Computed values

At the DD-RSH-CAM with spin-orbit coupling level, NaCl-type lutetium mononitride (at the r²SCAN equilibrium geometry) shows a calculated direct gap E_g^dir of 1.38 eV. Measurements on it find a smallest direct gap of 1.6 eV (optical interband edge).
At the MS2 level, ottemannite Sn2S3 (space group Pnma) shows an E_f of -0.48 eV per atom. Experimentally, it has a formation enthalpy of -63 kcal/mol (298 K).
According to HSE06+D3, BaSO4 (space group Pnma) has a static ε_r of 11.0. Experimentally, it has a static permittivity of 12.6 (barite, single crystal, principal axis 2).
At the DFT-r2SCAN level, diaspore (AlO(OH)) (space group Pnma) shows an elastic constant C33 of 256 GPa, an elastic constant C44 of 99.6 GPa and an elastic constant C66 of 132 GPa.
At the vdW-DF-cx level, CdNa2Ge2S6 (space group Cc) shows a calculated band gap of 2.25 eV.
According to PBE+U, BiMn2O5 (space group Pbam) has an E_f of -1.78 eV per atom.
According to revPBE, wurtzite CdS (space group P63mc) (remark: without LO-TO splitting) has a highest phonon wavenumber at q = 0 (without LO–TO splitting) of 271 1/cm. As measured, CdS (F-43m) has a highest zone-centre phonon of 246 cm⁻¹ (film, 4.1 nm, 100 K, in situ resonant Raman).
At the G₀W₀@PBE level, monoclinic WO3 (space group P21/c) (on the r2SCAN structure) shows a calculated direct gap E_g^dir of 3.01 eV. Experimentally, it has a smallest direct gap of 3.5 eV (direct optical gap, photoelectrochemical).
According to revPBE+D3, CaC2-type lutetium dicarbide has a V/N of 12.5 Å³/atom.
At the B3LYP level, full-Heusler MnCo2Ge shows a spin moment of cobalt of 1.06 Bohr magnetons and a spin moment of manganese of 3.49 Bohr magnetons. Measurements on MnCo2Ge (Fm-3m) find an ordered moment of 0.93 μB (for Co, XMCD) and an ordered moment of 3.25 μB (for Mn, XMCD).
At the optB88-vdW level, NaMgF3 (space group Pnma) shows an E_f of -3.48 eV per atom. When it is measured, the formation enthalpy is -1702 kJ/mol (powder, 298 K, precipitation calorimetry).
At the revTPSS level, α-manganese arsenide (space group P6_3/mmc) shows a spin moment of manganese of 2.87 Bohr magnetons and a spin moment of arsenic of 0.12 Bohr magnetons. In experiments on it, the ordered moment is 3.3 μB (for Mn, at 4 K, by neutron diffraction) and the ordered moment is 0.23 μB (NiAs type, for As, induced, antiparallel to Mn moment, neutron diffraction).
At the DFT (LDA) level, MnNb2O6 (space group Pbcn) shows a static ε_r of 29.5. In experiments on it, the static permittivity is 20.9 (ceramic, at 6.8 GHz).
At the evGW0 level, orthorhombic lanthanum indate (space group Pnma) (at the r²SCAN equilibrium geometry) shows a calculated band gap of 4.92 eV.
According to MS2, Cs2ZnGe3Te8 (space group P212121) has a calculated direct gap E_g^dir of 0.82 eV. In experiments on it, the band gap is 1.07 eV (orthorhombic).
According to BEEF-vdW, α-dibismuth trimolybdenum dodecaoxide (remark: it relaxed far from the starting structure) has a V/N of 15.5 Å³/atom. As measured, it has a volume of 13.99 Å³/atom (diffraction).
At the HSE06+D3 level, weissbergite (TlSbS2) (space group P-1) shows a lattice parameter a of 6.043 Å, a b-axis length of 6.212 Å, a length of lattice vector c of 11.618 Å, an interaxial angle alpha of 101.69 degrees, a lattice angle β of 97.94 degrees and an angle between the a and b axes of 104.17 degrees. In experiments on it, a = 6.123, b = 6.293, c = 11.838 Å (on the paper's own axes).
At the DFT-PBEsol level, Heusler SnTiPd2 (space group Fm-3m) shows a V/N of 16.2 Å³/atom.
According to PET-OMATPES (a learned potential that was trained on r²SCAN), at its own relaxed structure and not DFT's, beta-potassium hexafluoroaluminate has a V/N of 15.0 Å³/atom.
At the BLYP level, chalcocyanite (copper sulphate) shows a calculated band gap of 0.51 eV.
According to revTPSS, In2Ag2GeSe6 (space group Cc) has a V/N of 26.2 Å³/atom. When In2Ag2GeSe6 (Cc) is measured, the volume is 25.76 Å³/atom (diffraction).
According to r²SCAN+D4, Sn2LiAs2 (space group R-3m) has an E_f of -0.30 eV per atom.
According to MS2, C14 Laves phase NbFe2 (space group P63/mmc) has a lattice parameter a of 4.778 Å and a length of lattice vector c of 7.852 Å. In the lab, it shows a = 4.845, c = 7.893 Å (C14).
At the rVV10 level, lithium yttrium fluoride (space group I4_1/a) shows a V/N of 12.2 Å³/atom. When LiYF4 (I41/a) is measured, the volume is 11.93 Å³/atom (diffraction).